SiC: 4H-SiC with 3 C and 1 H added, and 1 Si removed, in charge state +1, structure a1c6fc | PBEsol | ΔE vs. initial structure: -10.03 eV
CsAcBe4N4 (space group P4/nbm) | HSE06 | theoretical smallest direct gap: 2.40 eV
CdSb2O4 (space group P2_1/m, no. 11) | G0W0 from r²SCAN | theoretical electronic energy gap Eg in the G0W0 approximation: 3.80 eV
LaY (space group P4/nmm, no. 129) | PBE | calculated density: 5.42 g/cm^3 | formation energy with respect to competing phases: 29 meV/atom | E_coh: 4.18 eV atom⁻¹ | N(EF): 1.64 per eV per atom
Zn4SiTe6 (space group C222) | HSE06 | theoretical electronic band gap: 1.99 eV
B1 strontium telluride | r²SCAN+rVV10 | theoretical electronic band gap: 2.08 eV [experimental value: smallest direct gap 3.6 eV (optical spectroscopy)]
WSe2 with 10^19.4 tantalum dopant atoms per cubic centimetre, synthesized at 1100 °C with the anion share set to 0.6 | HSE06 defect energies in mass action (remark: an upper limit) | common logarithm of the compensating charge per cubic centimetre: 12
MoB2P4 (space group P6_3mc, no. 186) | r2SCAN | shear modulus of elasticity: 132 GPa | E: 311 GPa
CeNi2Ge2 (space group P4/nmm, no. 129), nonmagnetic calculation | r2SCAN | V/N: 16.2 A^3/atom
alpha-tungsten trioxide (space group P4/ncc, no. 130) | r2SCAN | V/N: 13.5 A^3/atom [experimental value: volume 13.74 Å³/atom (diffraction)]
Ti[N(CH3)2]4 (T = 180 °C) | B3LYP-D3(BJ) energies with OrbMol vibrations in transition-state theory and a hole-coating simulation | base-10 logarithm of the coverage fraction on the slower surface: -3.86
HfO2: monoclinic HfO2 with 1 O and 2 Ta added, and 2 Hf removed, in charge state +1, structure 02d755 | PBEsol | ΔE vs. initial structure: 0.05 eV